Relaxed structures from a DFT study of Mo on Nb's site in Nb2O5 (C2/c)

They can include metastable forms and reference structures, such as a clean host or a free molecule. Learned potentials proposed many of the starting structures, and made any amorphous part.

A periodic cell (MoNb47O120, charge -2, atomic moments summing to 2.8 μB), relaxed in r2SCAN:
168
Lattice="-12.7944 0 -0.0595 -3.5454 7.3394 -10.813 -3.5454 -7.3394 -10.813" pbc="T T T"
O -17.401 -0.407 -21.017
O -7.463 0.494 -20.297
O -10.269 -0.381 -19.625
O -12.796 0.268 -19.119
O -15.636 -0.28 -18.767
O -11.76 -2.093 -18.261
O -18.146 0.355 -18.256
Nb -9.959 -1.169 -17.608
Nb -6.389 -1.187 -17.584
O -8.172 -0.451 -17.593
Nb -12.781 1.25 -17.581
Nb -16.346 1.268 -17.609
O -14.564 1.988 -17.586
O -17.369 -2.082 -16.97
O -17.367 2.81 -16.959
O -10.972 0.363 -16.93
O -7.095 -2.726 -16.419
O -13.482 -0.285 -16.399
O -7.101 2.162 -16.414
O -9.953 -2.176 -16.076
O -16.342 0.281 -16.072
O -9.943 2.714 -16.042
O -12.471 -2.831 -15.572
O -6.075 -0.366 -15.533
O -12.468 2.095 -15.541
O -8.871 -4.453 -14.906
Nb -10.658 -3.716 -14.904
Nb -7.094 -3.717 -14.883
O -15.289 -2.004 -14.93
Nb -17.066 -1.266 -14.926
Nb -13.495 -1.311 -14.871
O -8.884 0.453 -14.886
Nb -10.677 1.182 -14.875
Nb -7.102 1.176 -14.88
O -15.283 2.904 -14.897
Nb -17.068 3.627 -14.917
Nb -13.5 3.649 -14.88
O -5.295 -2.809 -14.223
O -11.693 -0.365 -14.247
O -5.292 2.08 -14.211
O -11.671 4.515 -14.232
O -14.186 -4.624 -13.786
O -7.82 -2.176 -13.726
O -14.225 0.264 -13.736
O -7.811 2.729 -13.72
O -14.175 5.163 -13.7
O -17.052 -5.168 -13.397
O -10.64 -2.746 -13.367
O -17.064 -0.285 -13.388
O -17.063 4.609 -13.379
O -10.651 2.156 -13.336
O -6.784 -4.534 -12.853
O -13.167 -2.102 -12.873
O -13.175 2.793 -12.85
O -6.797 0.358 -12.835
O -6.787 5.258 -12.835
Nb -11.372 -6.072 -12.2
Nb -7.807 -6.065 -12.185
O -9.583 -5.34 -12.211
Nb -4.979 -3.609 -12.168
O -16.008 -2.882 -12.234
Nb -11.452 -1.233 -12.203
Nb -7.853 -1.182 -12.192
O -9.626 -0.488 -12.222
Nb -14.208 1.253 -12.208
Nb -4.991 1.255 -12.168
O -15.998 1.98 -12.214
Nb -11.379 3.71 -12.181
Nb -7.806 3.714 -12.183
O -9.588 4.436 -12.187
Nb -14.209 6.204 -12.168
Nb -4.982 6.16 -12.167
Nb -14.271 -3.775 -12.131
O -12.346 -4.528 -11.539
O -6.014 -2.08 -11.515
O -12.407 0.356 -11.534
O -6.004 2.807 -11.52
O -12.388 5.242 -11.55
O -14.884 -5.184 -11.069
O -14.932 4.606 -11.054
O -8.533 -2.723 -11.021
O -14.923 -0.283 -11.042
O -8.527 2.157 -11.033
O -8.526 7.065 -11.027
O -11.343 -7.053 -10.668
O -4.98 -4.606 -10.644
O -11.365 -2.165 -10.644
O -4.977 0.275 -10.632
O -11.365 2.721 -10.647
O -4.974 5.171 -10.633
O -7.511 -5.248 -10.165
O -13.887 -2.812 -10.162
O -13.894 2.08 -10.164
O -7.503 -0.366 -10.148
O -7.499 4.528 -10.145
Nb -5.646 -6.191 -9.494
O -10.293 -4.447 -9.483
Nb -12.079 -3.721 -9.489
Nb -8.509 -3.731 -9.493
O -3.912 -2 -9.468
Nb -14.914 -1.286 -9.514
Nb -5.7 -1.281 -9.481
O -10.302 0.447 -9.493
Nb -12.089 1.17 -9.501
Nb -8.519 1.176 -9.495
O -3.911 2.903 -9.468
Nb -14.914 3.625 -9.523
Nb -5.697 3.629 -9.472
O -10.314 5.368 -9.514
Nb -12.134 6.104 -9.509
Nb -8.537 6.078 -9.491
Mo -14.871 -6.146 -9.389
O -13.109 -0.369 -8.85
O -13.07 -5.25 -8.844
O -6.722 -2.811 -8.823
O -6.715 2.078 -8.83
O -13.116 4.518 -8.842
O -2.831 -4.618 -8.291
O -9.239 -2.17 -8.322
O -2.84 0.276 -8.303
O -9.236 2.73 -8.348
O -2.843 5.173 -8.309
O -5.689 -0.283 -7.951
O -12.087 2.159 -7.965
O -5.694 -5.17 -7.939
O -12.075 -2.729 -7.949
O -5.681 4.603 -7.935
O -14.599 -2.073 -7.48
O -8.208 0.361 -7.451
O -14.612 2.808 -7.47
O -8.229 -4.545 -7.441
Nb -6.392 -3.674 -6.789
Nb -2.838 -3.63 -6.766
O -4.63 -2.904 -6.772
Nb -12.795 -1.193 -6.803
Nb -9.216 -1.194 -6.787
O -11.011 -0.464 -6.792
Nb -6.404 1.255 -6.782
Nb -2.83 1.257 -6.768
O -4.617 1.984 -6.778
Nb -12.804 3.716 -6.815
Nb -9.233 3.702 -6.803
O -11.016 4.433 -6.803
O -13.825 0.358 -6.155
O -7.432 -2.103 -6.128
O -7.426 2.8 -6.143
O -9.946 2.144 -5.667
O -9.962 -2.719 -5.611
O -3.556 -0.282 -5.606
O -12.798 -2.167 -5.258
O -12.8 2.721 -5.281
O -6.389 0.271 -5.25
O -2.525 -2.806 -4.708
O -8.913 -0.361 -4.739
O -2.526 2.08 -4.722
O -5.334 -1.993 -4.078
Nb -7.134 -1.272 -4.086
Nb -3.557 -1.264 -4.068
O -11.731 0.447 -4.111
Nb -13.513 1.179 -4.112
Nb -9.954 1.207 -4.097
O -1.743 -0.362 -3.397
O -8.123 2.073 -3.447
O -4.262 0.276 -2.906
O -7.105 -0.289 -2.551
O -9.625 0.368 -2.053
O -12.453 -0.446 -1.431
O -2.462 0.36 -0.706

A periodic cell (MoNb47O120, atomic moments summing to 0.9 μB), relaxed in r2SCAN with forces of up to 0.13 eV/Å left:
168
Lattice="-12.7944 0 -0.0595 -3.5454 7.3394 -10.813 -3.5454 -7.3394 -10.813" pbc="T T T"
O -17.454 -0.355 -20.974
O -7.393 0.484 -20.261
O -10.252 -0.369 -19.629
O -12.774 0.29 -19.141
O -15.63 -0.274 -18.771
O -11.754 -2.082 -18.256
O -18.15 0.382 -18.331
Nb -9.948 -1.174 -17.589
Nb -6.369 -1.168 -17.591
O -8.159 -0.453 -17.586
Nb -16.332 1.268 -17.621
Nb -12.764 1.282 -17.612
O -14.555 2.005 -17.616
O -17.366 -2.074 -16.974
O -17.365 2.806 -16.971
O -10.971 0.368 -16.935
O -13.495 -0.267 -16.458
O -7.087 -2.715 -16.417
O -7.093 2.167 -16.42
O -9.943 -2.163 -16.056
O -16.339 0.283 -16.089
O -9.936 2.728 -16.054
O -12.464 -2.8 -15.561
O -12.464 2.096 -15.56
O -6.062 -0.355 -15.541
O -8.871 -4.428 -14.888
Nb -10.658 -3.705 -14.891
Nb -7.083 -3.705 -14.888
O -15.268 -1.984 -14.914
Nb -17.057 -1.263 -14.923
Nb -13.484 -1.249 -14.929
O -8.876 0.461 -14.886
Nb -10.661 1.196 -14.889
Nb -7.089 1.184 -14.885
O -15.271 2.905 -14.916
Nb -17.058 3.627 -14.924
Nb -13.488 3.641 -14.902
O -5.277 -2.806 -14.211
O -11.682 -0.353 -14.241
O -5.285 2.086 -14.212
O -11.68 4.537 -14.235
O -14.202 0.283 -13.753
O -14.203 -4.625 -13.713
O -7.8 -2.165 -13.721
O -7.807 2.724 -13.718
O -14.2 5.173 -13.725
O -17.043 -5.172 -13.387
O -10.653 -2.713 -13.359
O -17.046 -0.277 -13.389
O -10.653 2.178 -13.354
O -17.051 4.613 -13.39
O -13.174 -2.07 -12.878
O -13.171 2.81 -12.861
O -6.77 -4.53 -12.839
O -6.771 0.361 -12.838
O -6.778 5.253 -12.838
Nb -11.364 -6.077 -12.2
Nb -7.792 -6.071 -12.182
O -9.58 -5.344 -12.192
Nb -14.15 -3.585 -12.218
Nb -4.97 -3.637 -12.161
O -15.961 -2.94 -12.192
Nb -11.35 -1.164 -12.197
Nb -7.786 -1.183 -12.185
O -9.571 -0.444 -12.187
Nb -14.194 1.268 -12.218
Nb -4.973 1.269 -12.165
O -15.98 1.991 -12.22
Nb -11.374 3.723 -12.186
Nb -7.801 3.713 -12.184
O -9.585 4.441 -12.187
Nb -14.21 6.178 -12.193
Nb -4.977 6.154 -12.165
O -12.401 -4.528 -11.542
O -5.985 -2.086 -11.513
O -12.388 0.365 -11.548
O -5.998 2.808 -11.514
O -12.398 5.262 -11.537
O -14.909 -0.284 -11.057
O -14.925 4.61 -11.05
O -14.876 -5.211 -10.962
O -8.51 -2.724 -11.029
O -8.519 2.167 -11.021
O -8.518 7.066 -11.022
O -11.367 -7.048 -10.663
O -11.37 -2.166 -10.673
O -11.366 2.729 -10.658
O -4.95 -4.626 -10.636
O -4.964 0.281 -10.634
O -4.969 5.171 -10.629
O -13.888 -2.82 -10.173
O -13.887 2.079 -10.172
O -7.471 -5.249 -10.144
O -7.485 -0.361 -10.141
O -7.496 4.531 -10.14
Nb -5.647 -6.185 -9.465
Mo -14.881 -6.108 -9.49
O -10.285 -4.436 -9.502
Nb -12.071 -3.713 -9.497
Nb -8.496 -3.719 -9.5
O -3.897 -1.99 -9.466
Nb -14.908 -1.263 -9.521
Nb -5.683 -1.262 -9.467
O -10.297 0.455 -9.497
Nb -12.083 1.182 -9.498
Nb -8.51 1.181 -9.489
O -3.907 2.9 -9.463
Nb -14.913 3.622 -9.521
Nb -5.692 3.63 -9.466
O -10.314 5.377 -9.5
Nb -12.12 6.09 -9.501
Nb -8.524 6.077 -9.49
O -13.096 -5.258 -8.863
O -13.103 -0.363 -8.853
O -6.703 -2.803 -8.822
O -6.712 2.086 -8.817
O -13.116 4.528 -8.846
O -2.839 -4.637 -8.31
O -9.223 -2.17 -8.332
O -2.834 0.276 -8.3
O -9.234 2.723 -8.325
O -2.843 5.167 -8.295
O -12.068 -2.724 -7.965
O -12.077 2.168 -7.964
O -5.683 -5.176 -7.937
O -5.677 -0.273 -7.934
O -5.684 4.614 -7.931
O -14.595 -2.089 -7.483
O -14.602 2.806 -7.473
O -8.201 -4.522 -7.449
O -8.201 0.362 -7.444
Nb -6.389 -3.631 -6.78
Nb -2.82 -3.634 -6.777
O -4.608 -2.904 -6.778
Nb -12.792 -1.181 -6.805
Nb -9.219 -1.186 -6.8
O -11.006 -0.458 -6.801
Nb -6.401 1.268 -6.771
Nb -2.828 1.266 -6.765
O -4.614 1.992 -6.766
Nb -12.799 3.715 -6.805
Nb -9.226 3.714 -6.794
O -11.012 4.438 -6.797
O -13.818 0.361 -6.155
O -7.418 -2.084 -6.124
O -7.424 2.812 -6.12
O -9.944 -2.718 -5.626
O -3.548 -0.278 -5.603
O -9.947 2.175 -5.619
O -12.79 -2.168 -5.273
O -12.794 2.728 -5.272
O -6.393 0.282 -5.239
O -2.52 -2.809 -4.729
O -8.915 -0.359 -4.749
O -2.518 2.086 -4.72
O -5.327 -1.99 -4.075
Nb -7.112 -1.267 -4.081
Nb -3.54 -1.266 -4.072
O -11.723 0.459 -4.104
Nb -13.511 1.18 -4.108
Nb -9.935 1.178 -4.094
O -1.739 -0.361 -3.401
O -8.136 2.093 -3.427
O -4.255 0.276 -2.9
O -7.105 -0.276 -2.547
O -9.63 0.37 -2.045
O -12.449 -0.444 -1.417
O -2.446 0.361 -0.698

A periodic cell (MoNb19O50, charge +1), relaxed in HSE06 with forces of up to 0.17 eV/Å left:
70
Lattice="6.3972 -7.3394 0.0298 -7.8231 -2.4465 5.3619 -4.9713 -7.3394 -5.4214" pbc="T T T"
Nb -0.773 -13.468 -4.071
Nb -3.537 -11.017 -4.062
O -5.253 -6.738 -4.053
Mo -3.541 -6.153 -4.035
O -1.723 -14.999 -3.395
O -1.728 -10.112 -3.391
O 2.202 -12.009 -2.802
O -4.229 -9.526 -2.835
O -0.743 -12.49 -2.597
O -7.154 -10.044 -2.617
O -0.738 -7.598 -2.592
O -3.234 -11.888 -2.053
O 3.165 -9.466 -2
O -3.245 -7 -2.048
Nb -4.202 -13.372 -1.375
O -6.028 -12.82 -1.358
Nb -1.42 -10.951 -1.36
Nb -7.844 -8.541 -1.395
Nb -4.244 -8.521 -1.363
O -6.049 -7.907 -1.377
Nb -1.431 -6.086 -1.373
O 0.362 -5.45 -1.354
Nb 2.18 -10.982 -1.327
O 0.375 -10.353 -1.35
Nb 2.161 -6.084 -1.341
O -2.48 -14.356 -0.701
O -8.856 -11.885 -0.714
O -2.444 -9.45 -0.706
O 3.961 -7.007 -0.668
O -2.438 -4.56 -0.696
O -4.96 -14.98 -0.058
O -4.936 -10.062 -0.15
O 1.462 -7.589 -0.101
O -4.932 -5.168 -0.147
O 1.465 -2.681 -0.111
O -7.848 -14.421 0.075
O -1.476 -11.979 0.095
O -7.891 -9.529 0.087
O -1.465 -7.079 0.102
O -1.456 -2.179 0.117
O -3.962 -12.586 0.652
O -10.42 -10.044 0.718
O -3.954 -7.683 0.657
O 2.46 -5.219 0.707
O -3.955 -2.781 0.656
O -6.743 -11.689 1.333
Nb -8.51 -11.064 1.309
Nb -4.932 -11.04 1.332
O -0.357 -9.23 1.335
Nb -2.154 -8.595 1.329
O -6.759 -6.788 1.305
Nb -8.554 -6.162 1.292
Nb -4.952 -6.164 1.323
O -0.352 -4.33 1.347
Nb -2.158 -3.705 1.327
Nb 1.435 -8.598 1.363
O -3.159 -10.124 1.989
O -9.593 -7.689 1.952
O -3.167 -5.222 2.001
O -5.675 -4.63 2.53
O -5.649 -9.534 2.552
O 0.748 -7.093 2.614
O -2.174 -7.594 2.799
O -8.573 -5.164 2.764
O -4.663 -7.003 3.364
O -4.671 -2.118 3.365
Nb -2.863 -10.982 4.025
O -1.069 -10.347 4.039
Nb -2.865 -6.08 4.023
Nb -5.67 -3.65 3.995

A periodic cell (MoNb19O50, net moment 1 μB), relaxed in HSE06 with forces of up to 0.21 eV/Å left:
70
Lattice="6.3972 -7.3394 0.0298 -7.8231 -2.4465 5.3619 -4.9713 -7.3394 -5.4214" pbc="T T T"
Nb -0.693 -13.516 -4.062
Nb -3.526 -11.044 -4.079
O -5.322 -6.797 -4.056
Mo -3.516 -6.105 -4.016
O -1.735 -15.017 -3.391
O -1.743 -10.123 -3.394
O 2.148 -11.99 -2.8
O -4.23 -9.528 -2.838
O -0.758 -12.49 -2.588
O -7.142 -10.047 -2.616
O -0.752 -7.597 -2.585
O -3.24 -6.992 -2.058
O -3.252 -11.888 -2.047
O 3.158 -9.462 -2.006
Nb -4.2 -13.377 -1.368
Nb -1.411 -10.966 -1.384
Nb -7.832 -8.529 -1.405
Nb -4.233 -8.526 -1.371
O -6.038 -7.9 -1.377
Nb -1.424 -6.084 -1.371
O -6.024 -12.826 -1.347
Nb 2.171 -10.979 -1.326
O 0.367 -10.336 -1.345
Nb 2.165 -6.08 -1.323
O 0.365 -5.447 -1.344
O -2.465 -14.341 -0.699
O -8.838 -11.905 -0.727
O -2.446 -9.448 -0.715
O 3.951 -7.009 -0.662
O -2.446 -4.561 -0.703
O -4.924 -14.991 -0.07
O -4.937 -10.051 -0.147
O 1.458 -7.596 -0.1
O -4.937 -5.151 -0.137
O 1.448 -2.719 -0.133
O -7.849 -14.431 0.08
O -1.476 -11.967 0.093
O -7.861 -9.51 0.076
O -1.463 -7.076 0.101
O -1.461 -2.187 0.104
O -10.361 -10.145 0.634
O -3.971 -12.581 0.664
O -3.951 -7.667 0.664
O 2.448 -5.223 0.695
O -3.953 -2.78 0.667
O -6.773 -11.652 1.303
Nb -8.592 -11.026 1.287
Nb -4.978 -11.04 1.33
O -0.36 -9.223 1.341
Nb -2.164 -8.603 1.326
O -6.751 -6.774 1.311
Nb -8.552 -6.149 1.292
Nb -4.956 -6.143 1.343
O -0.359 -4.337 1.347
Nb -2.153 -3.708 1.329
Nb 1.44 -8.596 1.371
O -3.167 -10.118 1.991
O -9.534 -7.676 1.96
O -3.149 -5.225 2.001
O -5.651 -9.532 2.566
O 0.742 -7.09 2.616
O -5.642 -4.637 2.574
O -2.17 -7.599 2.797
O -8.569 -5.149 2.768
O -4.655 -7.013 3.365
O -4.665 -2.111 3.367
Nb -2.868 -10.98 4.019
O -1.078 -10.338 4.029
Nb -2.862 -6.087 4.031
Nb -5.676 -3.618 4.047

A periodic cell (MoNb19O50, charge -1, net moment 2 μB), relaxed in HSE06 with forces of up to 0.13 eV/Å left:
70
Lattice="6.3972 -7.3394 0.0298 -7.8231 -2.4465 5.3619 -4.9713 -7.3394 -5.4214" pbc="T T T"
Nb -0.686 -13.524 -4.072
O -5.358 -6.769 -4.085
Nb -3.531 -11.073 -4.05
Mo -3.489 -6.081 -3.976
O -1.732 -15.039 -3.394
O -1.749 -10.122 -3.393
O 2.148 -11.963 -2.802
O -4.239 -9.539 -2.829
O -0.751 -12.488 -2.589
O -7.131 -10.053 -2.619
O -0.75 -7.592 -2.59
O -3.258 -11.921 -2.018
O 3.152 -9.45 -2.001
O -3.23 -7.014 -2.038
O -6.043 -12.797 -1.368
Nb -1.451 -11.006 -1.397
O 0.344 -10.34 -1.351
Nb -7.829 -8.523 -1.405
Nb -4.234 -8.535 -1.365
O -6.03 -7.892 -1.384
Nb -1.437 -6.082 -1.37
Nb -4.262 -13.481 -1.325
Nb 2.142 -10.962 -1.32
Nb 2.158 -6.078 -1.323
O 0.36 -5.45 -1.342
O -2.413 -14.338 -0.7
O -8.831 -11.908 -0.733
O -2.448 -9.452 -0.704
O 3.946 -7.005 -0.669
O -2.45 -4.563 -0.71
O -4.89 -14.961 -0.168
O -4.942 -10.042 -0.137
O 1.46 -7.614 -0.122
O -4.94 -5.145 -0.134
O 1.451 -2.719 -0.096
O -7.861 -14.417 0.077
O -1.456 -11.959 0.109
O -7.835 -9.515 0.071
O -1.457 -7.074 0.104
O -1.463 -2.182 0.104
O -10.309 -10.155 0.605
O -3.955 -12.561 0.682
O -3.953 -7.661 0.668
O 2.425 -5.231 0.682
O -3.952 -2.782 0.665
O -6.769 -11.659 1.297
Nb -8.608 -11.024 1.282
Nb -4.986 -11.048 1.333
O -0.36 -9.226 1.346
Nb -2.163 -8.61 1.319
O -6.743 -6.77 1.322
Nb -8.546 -6.132 1.297
Nb -4.956 -6.137 1.35
O -0.372 -4.341 1.334
Nb -2.164 -3.705 1.325
Nb 1.44 -8.579 1.377
O -3.163 -10.114 2
O -9.492 -7.652 1.961
O -3.152 -5.226 1.997
O -5.654 -9.528 2.563
O 0.755 -7.084 2.564
O -5.635 -4.643 2.597
O -2.17 -7.598 2.788
O -8.561 -5.136 2.781
O -4.66 -7.015 3.36
O -4.661 -2.117 3.364
Nb -2.869 -10.975 4.019
O -1.078 -10.336 4.038
Nb -2.868 -6.084 4.026
Nb -5.676 -3.61 4.072

A periodic cell (MoNb19O50, charge -2, net moment 3 μB), relaxed in HSE06 with forces of up to 0.13 eV/Å left:
70
Lattice="6.3972 -7.3394 0.0298 -7.8231 -2.4465 5.3619 -4.9713 -7.3394 -5.4214" pbc="T T T"
Nb -0.668 -13.526 -4.091
O -5.381 -6.806 -4.098
Nb -3.531 -11.086 -4.033
Mo -3.478 -6.123 -3.9
O -1.73 -15.042 -3.397
O -1.743 -10.119 -3.405
O 2.148 -11.933 -2.785
O -4.241 -9.526 -2.829
O -0.729 -12.494 -2.596
O -7.126 -10.051 -2.625
O -0.759 -7.587 -2.598
O -3.229 -11.89 -2.042
O 3.159 -9.429 -2.004
O -3.231 -7.017 -1.965
O -6.07 -12.736 -1.408
Nb -1.497 -11.046 -1.414
O 0.322 -10.341 -1.364
Nb -7.833 -8.517 -1.406
O -6.029 -7.891 -1.376
Nb -1.452 -6.08 -1.36
Nb -4.321 -13.559 -1.275
Nb 2.107 -10.947 -1.316
Nb -4.24 -8.551 -1.345
Nb 2.152 -6.072 -1.328
O 0.357 -5.453 -1.345
O -2.385 -14.333 -0.697
O -8.823 -11.915 -0.746
O -2.445 -9.453 -0.692
O 3.944 -7.002 -0.678
O -2.445 -4.56 -0.704
O -4.909 -14.905 -0.226
O -4.941 -10.04 -0.122
O 1.462 -7.62 -0.135
O -4.946 -5.142 -0.131
O 1.454 -2.72 -0.086
O -7.85 -14.418 0.066
O -1.451 -11.96 0.119
O -7.816 -9.515 0.066
O -1.439 -7.067 0.118
O -1.465 -2.179 0.103
O -10.27 -10.194 0.567
O -3.952 -12.557 0.681
O -3.949 -7.66 0.682
O 2.413 -5.231 0.667
O -3.951 -2.775 0.672
O -6.761 -11.672 1.289
Nb -4.993 -11.062 1.348
Nb -8.617 -11.021 1.274
O -0.357 -9.232 1.35
Nb -2.155 -8.618 1.314
O -6.74 -6.777 1.33
Nb -8.543 -6.134 1.298
O -0.376 -4.336 1.325
Nb -2.171 -3.7 1.319
Nb 1.442 -8.556 1.386
Nb -4.957 -6.134 1.354
O -3.154 -10.113 2.004
O -9.481 -7.637 1.97
O -3.153 -5.227 1.991
O 0.759 -7.077 2.539
O -5.658 -9.527 2.558
O -5.629 -4.648 2.596
O -2.163 -7.598 2.783
O -8.553 -5.132 2.784
O -4.666 -7.019 3.354
O -4.658 -2.119 3.368
Nb -2.874 -10.977 4.014
O -1.076 -10.336 4.035
Nb -2.853 -6.076 4.014
Nb -5.678 -3.615 4.084

A periodic cell (MoNb19O50, charge -3), relaxed in HSE06 with forces of up to 0.26 eV/Å left:
70
Lattice="6.3972 -7.3394 0.0298 -7.8231 -2.4465 5.3619 -4.9713 -7.3394 -5.4214" pbc="T T T"
Nb -0.564 -13.565 -4.093
Nb -3.545 -11.13 -4.045
O -5.255 -6.778 -3.987
Mo -3.295 -6.124 -3.712
O -1.697 -15.042 -3.4
O -1.75 -10.149 -3.431
O -4.305 -9.608 -2.857
O 2.22 -11.956 -2.725
O -7.132 -10.074 -2.68
O -0.708 -12.498 -2.633
O -0.744 -7.654 -2.636
O -3.217 -11.918 -2.069
O 3.174 -9.441 -1.982
O -3.38 -7.145 -1.922
Nb -1.697 -6.088 -1.691
Nb -1.515 -11.035 -1.474
O -6.064 -12.792 -1.381
O 0.291 -10.319 -1.421
Nb -7.868 -8.541 -1.414
O -6.083 -7.915 -1.403
O 0.318 -5.472 -1.42
Nb 2.08 -10.906 -1.276
Nb -4.348 -8.689 -1.337
Nb 2.023 -6.033 -1.303
Nb -4.323 -13.589 -1.187
O -2.351 -14.328 -0.709
O -8.818 -11.934 -0.732
O -2.487 -9.518 -0.715
O -2.483 -4.568 -0.743
O 4.007 -7.003 -0.635
O -4.833 -14.911 -0.079
O -5.002 -10.094 -0.124
O 1.455 -7.603 -0.112
O -4.966 -5.109 -0.113
O 1.455 -2.716 -0.079
O -1.543 -7.143 0.045
O -7.829 -14.438 0.068
O -1.385 -11.939 0.088
O -7.806 -9.567 0.051
O -1.449 -2.192 0.057
O 2.409 -5.247 0.648
O -3.91 -12.526 0.667
O -10.254 -10.151 0.67
O -4.033 -7.694 0.673
O -3.957 -2.763 0.651
Nb -2.067 -8.473 1.176
Nb -2.148 -3.705 1.248
O -6.693 -11.703 1.348
Nb -8.527 -11.102 1.252
O -0.318 -9.252 1.347
O -6.698 -6.775 1.332
Nb -8.444 -6.017 1.258
O -0.374 -4.393 1.298
Nb -4.912 -11.017 1.432
Nb 1.443 -8.543 1.411
Nb -4.914 -6.152 1.354
O -9.418 -7.558 1.852
O -3.16 -10.105 2.01
O -3.157 -5.222 1.973
O -5.666 -9.539 2.59
O 0.761 -7.112 2.609
O -5.64 -4.616 2.624
O -2.168 -7.583 2.763
O -8.487 -5.092 2.779
O -4.679 -6.995 3.357
O -4.647 -2.125 3.378
Nb -2.847 -10.909 3.988
Nb -2.863 -6.134 3.987
O -1.047 -10.296 4.08
Nb -5.673 -3.632 4.117

A periodic cell (MoNb19O50, charge -3, net moment 2 μB), relaxed in HSE06 with forces of up to 0.16 eV/Å left:
70
Lattice="6.3972 -7.3394 0.0298 -7.8231 -2.4465 5.3619 -4.9713 -7.3394 -5.4214" pbc="T T T"
Nb -0.62 -13.549 -4.101
O -5.333 -6.815 -4.059
Nb -3.537 -11.111 -4.037
Mo -3.405 -6.143 -3.81
O -1.711 -15.046 -3.401
O -1.735 -10.142 -3.419
O -4.257 -9.569 -2.85
O 2.167 -11.95 -2.756
O -7.114 -10.058 -2.65
O -0.714 -12.501 -2.612
O -0.769 -7.611 -2.624
O -3.222 -11.902 -2.063
O 3.163 -9.443 -1.995
O -3.293 -7.101 -1.907
Nb -1.518 -11.052 -1.453
Nb -1.566 -6.049 -1.523
O -6.063 -12.765 -1.408
O 0.309 -10.323 -1.387
Nb -7.856 -8.531 -1.41
O -6.058 -7.894 -1.397
O 0.357 -5.468 -1.362
Nb 2.076 -10.93 -1.304
Nb -4.304 -8.615 -1.343
Nb 2.086 -6.057 -1.304
Nb -4.341 -13.588 -1.218
O -2.378 -14.343 -0.706
O -8.808 -11.938 -0.749
O -2.46 -9.502 -0.696
O 3.977 -7.002 -0.654
O -2.459 -4.563 -0.715
O -4.903 -14.935 -0.17
O -4.963 -10.057 -0.123
O 1.46 -7.619 -0.117
O -4.953 -5.127 -0.129
O 1.457 -2.732 -0.092
O -7.829 -14.431 0.072
O -1.417 -11.972 0.087
O -7.799 -9.535 0.061
O -1.475 -7.12 0.114
O -1.465 -2.19 0.062
O -10.244 -10.209 0.573
O -3.936 -12.553 0.662
O -4.004 -7.674 0.68
O 2.422 -5.244 0.665
O -3.953 -2.773 0.666
Nb -2.067 -8.503 1.206
O -6.724 -11.673 1.315
Nb -8.565 -11.058 1.259
O -6.712 -6.777 1.328
Nb -8.479 -6.085 1.28
O -0.371 -4.361 1.312
Nb -2.152 -3.684 1.28
Nb -4.928 -11.026 1.396
O -0.322 -9.274 1.362
Nb 1.448 -8.557 1.406
Nb -4.922 -6.138 1.354
O -9.427 -7.609 1.887
O -3.174 -10.126 2.016
O -3.146 -5.221 1.973
O -5.672 -9.539 2.582
O 0.766 -7.095 2.578
O -5.625 -4.639 2.608
O -2.17 -7.605 2.78
O -8.518 -5.117 2.78
O -4.665 -7.004 3.359
O -4.639 -2.125 3.369
Nb -2.863 -10.928 3.977
Nb -2.861 -6.123 3.993
O -1.059 -10.322 4.057
Nb -5.674 -3.633 4.105

A periodic cell (MoNb19O50, charge -3, net moment 4 μB), relaxed in HSE06 with forces of up to 0.36 eV/Å left:
70
Lattice="6.3972 -7.3394 0.0298 -7.8231 -2.4465 5.3619 -4.9713 -7.3394 -5.4214" pbc="T T T"
Nb -0.676 -13.532 -4.092
O -5.383 -6.809 -4.092
Nb -3.534 -11.09 -4.024
Mo -3.48 -6.132 -3.894
O -1.726 -15.044 -3.389
O -1.743 -10.132 -3.395
O 2.145 -11.945 -2.777
O -4.242 -9.541 -2.821
O -0.735 -12.502 -2.591
O -7.123 -10.052 -2.625
O -0.759 -7.598 -2.592
O -3.236 -11.902 -2.034
O 3.157 -9.448 -1.999
O -3.24 -7.039 -1.955
O -6.072 -12.751 -1.406
Nb -1.49 -11.053 -1.407
O 0.317 -10.356 -1.351
Nb -7.834 -8.528 -1.406
O -6.035 -7.894 -1.377
Nb -1.453 -6.088 -1.364
Nb -4.321 -13.556 -1.272
Nb 2.113 -10.965 -1.301
Nb -4.245 -8.561 -1.331
Nb 2.154 -6.094 -1.306
O 0.355 -5.476 -1.328
O -2.388 -14.344 -0.695
O -8.827 -11.92 -0.734
O -2.446 -9.469 -0.689
O 3.951 -7.005 -0.664
O -2.456 -4.562 -0.693
O -4.908 -14.912 -0.213
O -4.945 -10.05 -0.114
O 1.467 -7.626 -0.123
O -4.95 -5.155 -0.122
O 1.45 -2.73 -0.084
O -7.85 -14.421 0.073
O -1.452 -11.971 0.128
O -7.816 -9.526 0.072
O -1.45 -7.077 0.124
O -1.472 -2.19 0.103
O -10.271 -10.2 0.577
O -3.955 -12.567 0.683
O -3.954 -7.679 0.68
O 2.418 -5.235 0.679
O -3.962 -2.789 0.677
O -6.764 -11.677 1.305
Nb -8.611 -11.034 1.277
O -0.361 -9.229 1.343
Nb -2.164 -8.612 1.307
O -6.747 -6.783 1.342
Nb -8.538 -6.149 1.301
O -0.372 -4.349 1.328
Nb -2.164 -3.698 1.31
Nb -4.984 -11.067 1.364
Nb 1.436 -8.574 1.402
Nb -4.949 -6.138 1.376
O -3.174 -10.127 2.015
O -9.485 -7.653 1.977
O -3.152 -5.227 1.995
O -5.661 -9.539 2.565
O 0.752 -7.085 2.55
O -5.636 -4.658 2.599
O -2.163 -7.604 2.79
O -8.549 -5.145 2.791
O -4.648 -7.023 3.355
O -4.646 -2.119 3.365
Nb -2.877 -10.984 4
O -1.066 -10.355 4.042
Nb -2.865 -6.091 4.009
Nb -5.674 -3.625 4.093
